Computed values

Crystal, Symmetry, System, Method, Remark, Result, measured
FMgNZn, "P6̄m2, #187", -, SevenNet-0 (machine-learned potential), -, softest optical mode frequency at q = 0 (negative if unstable) 64.51 cm-1, -
Au₂BiS₄Sb, "Cc, #9", -, PBE+D4, -, theoretical band gap 1.24 eV, -
lithium (Li), "Im3̄m, #229", -, AM05, -, compression modulus 12 GPa, bulk modulus 12 GPa (bcc)
S₂SeSn₃, "P3̄m1, #164", -, DFT-PBEsol, without LO-TO splitting, maximum zone-center phonon frequency (no LO-TO splitting) 225 cm-1, -
beta-MnNi, -, -, DFT-PBEsol, -, mass density 7.988 g/cc; average nearest-neighbor distance 2.485 Å; lattice parameter a 2.869 Å; Mn-site bond length averaged over the 12 nearest neighbours 2.613 Å, "a = 2.97 Å (β, cubic, powder, precipitate isolated from aged Fe-Ni-Mn martensite, X-ray diffraction)"
O₆PbSrTi₂, "P4/mmm, #123", +1% (001) biaxial strain, DFT-r2SCAN, doubtful, hole effective mass mh* harmonically averaged over directions 1.629 m_e, -
S₂Sb₂SnTe₂, -, two-dimensional (2D) nanosheet, revPBE, "doubtful: the k-points may have missed a band edge, or a crossing of bands", ionisation energy 5.07 eV, -
CHf₂N₅Zr₄, "P3m1, #156", -, SevenNet-0 (machine-learned potential), -, compression modulus 258 GPa, -
Ag3CuI4, R-3m, -, PET-OMat-S (machine-learned potential), -, E_f -0.21 eV atom⁻¹, -
wurtzite indium nitride, "P6₃mc, #186", at a pressure of 1.5 GPa, DFT-PBEsol, -, lattice parameter a 3.525 Å; unit-cell parameter c 5.693 Å; mass density 6.986 g/cc; average nearest-neighbor distance 2.149 Å; shortest N–neighbor distance in the first coordination shell 2.149 Å; maximum first-shell bond length around nitrogen 2.157 Å, "InN (wurtzite, P63mc) at ambient pressure: a = 3.545, c = 5.703 Å (298 K), density 6810 kg/m³ (300 K)"
Fe₅Ni₃Pt₂, "P4/mmm, #123", -0.5% (001) biaxial strain, DFT-PBEsol, -, εzz (z normal to the (001) plane) 0.553 %, -
Ge₃N₈Zr₃, "R3, #146", -, HSE06@PBE, -, theoretical band gap 3.15 eV, -
beta-BiI, C2/m, -, r2SCAN+D3(BJ), -, lattice parameter a 14.84 Å; lattice parameter b 4.374 Å; unit-cell parameter c 10.62 Å; mass density 6.821 g/cc; average nearest-neighbor distance 3.082 Å; β (conventional cell) 108.4 °, "a = 14.353, b = 4.423, c = 10.476 Å (beta, monoclinic base-centred, single crystal, 296 K, single-crystal X-ray diffraction, on the paper's own axes)"
GeSn5O6, Cm, -, WC, doubtful: it includes the strain energy of another functional's geometry, E_f -1.28 eV atom⁻¹, -
sodium nickel oxide (NaNiO₂), "P2₁/c, #14", +2% (001) biaxial strain, DFT-PBEsol, -, lattice parameter a 5.511 Å; lattice parameter b 3.066 Å; unit-cell parameter c 4.979 Å; mass density 4.708 g/cc; average nearest-neighbor distance 1.998 Å; shortest Na–neighbor distance in the first coordination shell 2.287 Å, "unstrained NaNiO2 (monoclinic low-temperature form, C2/m): density 4.72 g/cm³"
Hf2TiS6, C2/m, -1% biaxial strain in the (001) plane, PBE+D3(BJ), doubtful: the gap is so narrow that the bands may be inverted, CBM effective mass 0.55 m_e, -
NbS₆SnTi, "Cm, #8", lattice parameters set to TiSnNbSe₆ values, PBE+D3(BJ), doubtful, mean density of states in a window of roughly ±0.2 eV centred on EF 0.356 states/eV per atom, -
γ-titanium aluminide, -, -, PBE+rVV10L, -, mean density of states in a window of roughly ±0.2 eV centred on EF 0.913 states/eV per atom, -
CaO₂Zn, "P3m1, #156", -, SevenNet-l3i5 (machine-learned potential), -, E_f -2.06 eV atom⁻¹, -
SiSn, "Pm3̄m, #221", -, PET-OMat-S (machine-learned potential), -, ΔE relative to Cm 359.4 meV/atom, -
Ba₂Hf₂Se₃Te₃, "P6̄m2, #187", at a pressure of 2 GPa, DFT-PBE, -, V/N 30.5 Å3/atom, -
BCoFe, "Ima2, #46", "-3% (001) biaxial strain, out-of-plane dimension fixed", DFT-PBE, -, net magnetization 0.96 μ_B/atom, -
HfSe₈TiZr₂, "I4̄2m, #121", -, DFT-PBEsol, -, V/N 23.0 Å3/atom, -
Pt2Mo-type MoNi2, Immm, +1% biaxial strain in the (001) plane, DFT-PBEsol, -, maximum first-shell bond length around nickel 2.616 Å; εzz (z normal to the (001) plane) -0.709 %, -